With LDA, we obtain for In2PbCl2Br2 in C2/m a theoretical band gap of 1.58 eV.

With r²SCAN, we obtain for RbGaBr6 in P1 (remark: doubtful) a mean electron effective mass of 2.26 m_e.

With HSE, we obtain for CoMgMnPt in P4̄2m, No. 111 (-1% (100) biaxial strain) a theoretical band gap of 0.00 eV.

Calculations on CrRh4 in I4/m with GGA-PBEsol yield a volume of 13.2 Å³/atom.

Calculations on CrNi3 in Pmmm with MACE-MPA-0 (machine-learned potential) yield a shear modulus (Hill average) of 104.4 GPa, a Young's modulus (Hill average) of 267.6 GPa, a Poisson's ratio (Hill average) of 0.282, a longitudinal speed of sound in a polycrystal of 6.354 km/s, a transverse speed of sound in a polycrystal of 3.500 km/s and an elastic Debye temperature of 520.4 K.

Calculations on NiPdSi in P4/nmm, No. 129 (lattice fixed to that of PdNiGe) with r2SCAN+rVV10 yield a density of states within about 0.2 eV of the Fermi level of 0.149 states/eV per atom.

With GGA-PBEsol, we obtain for LiLuNaS₄Sb in P2/m, No. 10 a theoretical smallest direct gap of 1.728 eV.

Calculations on B₅GaP₆ in P3m1, No. 156 ((101̄0) plane strained biaxially by +3%, remaining dimensions unchanged) with HSE yield a theoretical band gap of 0.00 eV.

Calculations on Al₄Cu₂NiPt in P4/mmm, No. 123 with MACE-MPA-0 (machine-learned potential) yield a volume of 13.1 Å³/atom.

With HSE06+D3(BJ), we obtain for C₆H₂Cl₂N₂O in P2₁2₁2₁, No. 19 (remark: doubtful: it includes the strain energy of another functional's geometry) a formation energy of 0.08 eV/atom.

With GGA-PBEsol, we obtain for Cs₂PdS₂ in Immm, No. 71 (lattice fixed to that of Cs₂PdSe₂) a theoretical smallest direct gap of 1.258 eV.

With optB86b-vdW, we obtain for AgAlHfPd in F4̄3m, No. 216 a density of states within about 0.4 eV of the Fermi level of 0.422 states/eV per atom.

Calculations on AgPS₂ in P4mm, No. 99 with MACE-MPA-0 (machine-learned potential) yield a lowest optical phonon at the zone centre (negative if imaginary) of -233.6 cm⁻¹.

When Mn2U (Fd-3m) is measured, the volume is 15.23 Å³/atom (diffraction). With SevenNet-l3i5 (machine-learned potential), we obtain for Mn₂U in Fd3̄m, No. 227 a volume of 14.6 Å³/atom.

With GGA-PBEsol, we obtain for Se₈Sr₆Ta in Fm3̄m, No. 225 a volume of 30.3 Å³/atom.

Measurements on unstrained FeIn2S4 (alloy, Fd-3m) find a band gap of 1.38 eV (300 K, optical transmission). Calculations on FeIn2S4 in I-4 (-1.5% biaxial strain in the (110) plane, other dimensions held) with vdW-DF2 yield a theoretical band gap of 0.00 eV.